DFT results

Q: What does r2SCAN give for the (001) facet of Ce₃O₂Se₃ in I4/mmm, no. 139?
A: The surface energy is 0.59 J/m².

Q: What does r2SCAN give for OTi₃Zn in Cmcm, no. 63?
A: The net magnetic moment is 0.00 μB per atom.

In the lab, LiNb3O8 (P21/c) shows a band gap of 3.76 eV (powder, diffuse reflectance).
Task: estimate the HSE06 result for LiNb3O8 in P21/c.
Answer: calculated band gap 4.73 eV

Experiment gives SrBi2Ta2O9 (Cmc21) a density of 8.801 g/cm³ (from XRD lattice parameters).
Task: estimate the r2SCAN result for Aurivillius-phase SrBi2Ta2O9 in Cmc21.
Answer: density 8.66 g/cm³, energy above competing phases -19 meV/atom and cohesive energy 6.02 eV/atom

Task: estimate the r2SCANh result for Ag₇B₈O₃₂TlZn₁₆ in I-42m, no. 121.
Answer: net magnetic moment 0.00 μB per atom

Q: What does the study of adsorption in HSE06 (starting from r2SCAN's structures) give for the (0001) facet of B₆C₃Ce₂Th in R-3m, no. 166?
A: The adsorption energy of O by HSE06 is -3.109 eV.

Q: What does HSE06 give for BiGaO₃ in R3c, no. 161?
A: The calculated least direct gap is 4.57 eV, the calculated band gap with spin-orbit coupling is 4.03 eV, the density is 8.89 g/cm³ and the energy above competing phases is 74 meV/atom.

Task: estimate the r2SCAN+rVV10 result for BaCuGdSe₃ in Cmcm, no. 63.
Answer: net magnetic moment 0.00 μB per atom

Q: What does r2SCAN give for Sc2Nb3Si3 in Cmcm?
A: The density is 5.43 g/cm³, the energy above competing phases is 25 meV/atom, the cohesive energy is 5.91 eV/atom and the states at Fermi level is 0.54 per eV per atom.

Task: estimate the r2SCAN result for Cu2In2Te3S in C2.
Answer: bulk modulus 54 GPa

Q: What does r2SCAN give for C₆Mn₂₀W₃ in R-3m, no. 166 (remark: the magnetic order is undecided)?
A: The largest atomic moment is 2.94 μB, the magnetisation is 0.00 T, the size of the spin polarisation at Fermi level is 0.00 % and the lead of parallel spins over the best other order is -36 meV per magnetic atom.

Task: estimate the r2SCAN+rVV10 result for LaNiIn in P-62m.
Answer: bulk modulus 80 GPa